{"compound": "AgZnGaTe3", "space_group": "Cm", "method": "G0W0 with spin-orbit coupling", "theoretical band gap [eV]": 0.98}
{"compound": "RaSbO2Br", "space_group": "Cmcm", "system": "(010) surface", "method": "r2SCAN+rVV10", "surface energy γ [J m-2]": 0.47}
{"compound": "Ti2SnO6", "space_group": "Pbcn", "method": "r2SCAN+U+rVV10", "ΔHf [eV per atom]": -2.86}
{"compound": "pyrochlore Y2Ti2O7", "space_group": "Fd-3m", "method": "GW (G0W0 from r2SCAN)", "theoretical band gap [eV]": 4.87}
{"compound": "antiperovskite Mn4N", "space_group": "Pm-3m", "expt.": "volume = 11.57 Å³/atom (diffraction)", "method": "r2SCAN", "volume per atom [Å³/atom]": 12.5}
{"compound": "CaRh", "space_group": "Cmcm", "method": "r2SCAN", "volume per atom [Å³/atom]": 20.5}
{"compound": "C6H6O8N4", "space_group": "P-1", "expt.": "volume = 9.03 Å³/atom (200 K, diffraction)", "method": "r2SCAN+rVV10", "volume per atom [Å³/atom]": 8.6}
{"compound": "B2 ScMg", "space_group": "Pm-3m", "method": "r2SCAN", "remark": "the magnetic order is undecided", "magnetic moment per atom [μ_B/atom]": 0.00}
{"compound": "Ba3Bi2O8", "space_group": "R-3m", "method": "r2SCAN", "compression modulus [GPa]": 67}
{"compound": "ScWTc2", "space_group": "Fm-3m", "method": "r2SCAN", "modulus of rigidity (G) [GPa]": 91, "Young's modulus [GPa]": 240}
{"compound": "Ca2VO3", "space_group": "P-3m1", "method": "r2SCAN+U", "modulus of rigidity (G) [GPa]": 93, "Young's modulus [GPa]": 227}
{"compound": "Ti8C3N2", "space_group": "R-3m", "method": "r2SCAN", "mass per unit volume [g/cm3]": 4.78, "energy relative to competing phases [meV/atom]": 16, "atomization energy per atom [eV per atom]": 6.55, "N(EF) [per eV per atom]": 0.49}
{"compound": "Mo4O11", "space_group": "Pmc21", "method": "r2SCAN+U", "mass per unit volume [g/cm3]": 3.99, "energy relative to competing phases [meV/atom]": 9, "N(EF) [per eV per atom]": 0.02}
{"compound": "Ti4VGe3", "space_group": "P-31m", "system": "(0001) surface", "method": "r2SCAN", "electron work function [eV]": 3.43}
{"compound": "CsCuCoF6", "space_group": "C2/c", "system": "(31-1) surface", "method": "r2SCAN", "surface energy γ [J m-2]": 0.57}
{"compound": "Ag2HgGeO4", "space_group": "Fmm2", "method": "r2SCAN", "volume per atom [Å³/atom]": 15.3}
{"compound": "SrMn2As2", "space_group": "I4/mmm", "method": "r2SCAN", "mass per unit volume [g/cm3]": 5.28, "energy relative to competing phases [meV/atom]": -117, "atomization energy per atom [eV per atom]": 3.72}
{"compound": "tetrataenite (FeNi)", "system": "(101) surface plane", "method": "r2SCAN", "surface energy γ [J m-2]": 2.34}
{"compound": "chalcopyrite BeSiAs2", "space_group": "I-42d", "method": "HSE06, with r2SCAN's spin-orbit correction", "theoretical absorber band gap in the cell [eV]": 1.56}
{"compound": "Ti6C3O2", "space_group": "C2/m", "method": "r2SCAN", "magnetic moment per atom [μ_B/atom]": 0.00}
{"compound": "Mn3Fe13", "space_group": "Amm2", "method": "r2SCAN", "ΔHf [eV per atom]": 0.08}
{"compound": "YSb3S6", "space_group": "P21/m", "method": "HSE06", "theoretical smallest direct band-gap energy Eg,dir [eV]": 1.59, "theoretical band-gap energy (incl. SOC) [eV]": 1.53}
{"compound": "AlRu2O6", "space_group": "P42/mnm", "method": "r2SCAN", "compression modulus [GPa]": 253}
{"compound": "Hf2TaGe2", "space_group": "P4/mbm", "method": "r2SCAN", "ΔHf [eV per atom]": -0.70}
{"compound": "(101) TlAgTe surface", "space_group": "Pnma", "method": "r2SCAN", "surface energy γ [J m-2]": 0.27}
{"compound": "CaAs3", "space_group": "P-1", "method": "G0W0 from HSE06 with spin-orbit coupling", "signed inversion gap at the G0W0 level (negative when bands are inverted) [eV]": 0.00, "G0W0 class margin [eV]": 0.00}
{"compound": "Sc7Pt2Te2", "space_group": "Imm2", "method": "r2SCAN+rVV10", "mass per unit volume [g/cm3]": 6.52, "energy relative to competing phases [meV/atom]": 2, "atomization energy per atom [eV per atom]": 5.31, "N(EF) [per eV per atom]": 0.74}
{"compound": "Sb8Te3", "space_group": "R-3m", "method": "rev-vdW-DF2", "magnetic moment per atom [μ_B/atom]": 0.00}
{"compound": "defect chalcopyrite CdGa2Se4", "space_group": "I-4", "method": "AFQMC on cohesion (with the RPA's size correction)", "atomisation energy per atom calculated with AFQMC [eV per atom]": 3.245, "fraction of the cohesive energy due to electron correlation [%]": 43}
{"compound": "ScTe", "space_group": "P63/mmc", "system": "compare: structure", "method": "BEEF-vdW against the same structure relaxed again", "BEEF-vdW energy relative to the lower-energy structure reported in its trial [meV/atom]": 19}
{"compound": "Mo2NiB2", "space_group": "Immm", "method": "r2SCAN", "modulus of rigidity (G) [GPa]": 195, "Young's modulus [GPa]": 486}
{"compound": "Y5ScN6", "space_group": "C2/m", "method": "r2SCAN", "mass per unit volume [g/cm3]": 5.62, "energy relative to competing phases [meV/atom]": 35, "atomization energy per atom [eV per atom]": 6.41}